* Rb4Ni3ZnF12 (Im-3m): PBE+U net magnetization 0.10 μB per atom
* platinum diselenide, sheet, on the lattice of PtS2: PBE E_vac − E_CBM 4.26 eV
* LuLaFe4 (F-43m, No. 216): PET-OMat-S (machine-learned potential) (remark: without LO-TO splitting) highest Γ-point phonon frequency 211 cm^-1
* PtPdSi2 (Pmc21, No. 26), -3% biaxial strain in the (001) plane: PBE maximum first-shell Pt–neighbour separation r_max 3.005 Å, perpendicular strain ε_⊥ along the (001) normal 3.507 %
* SnMoTe4 (P2/m, No. 10): WC (remark: doubtful: it includes the strain energy of another functional's geometry) E_form -0.06 eV atom⁻¹
* CaZn2Cu3 (Cmmm, No. 65), +3% uniaxial strain along [100], other dimensions held: PBE (remark: doubtful: the k-mesh, or the interpolation on it, may be too coarse) density of electronic states g(E) within roughly 0.2 eV on either side of the Fermi level 0.448 states/eV per atom
* AlCo (Pm-3m, No. 221), on the lattice of SiCo: MACE-MPA-0 (machine-learned potential) longitudinal sound velocity v_l (polycrystalline) 8.598 km s⁻¹, transverse sound velocity v_t of the polycrystalline aggregate 4.811 km s⁻¹, θ_D from elastic constants 730.3 K; vs observed: unstrained AlCo (Pm-3m): Debye temperature = 630 K (calorimetric, adiabatic low-temperature calorimetry)
* zinc oxide (P42/mnm, No. 136): PBEsol (remark: doubtful) mean high-frequency relative permittivity 5.387, long-wavelength index of refraction (isotropic average) 2.321; vs observed: ZnO (P63mc): electronic permittivity = 3.7; ZnO (wurtzite, P63mc): refractive index = 2.029 (one of two listed values)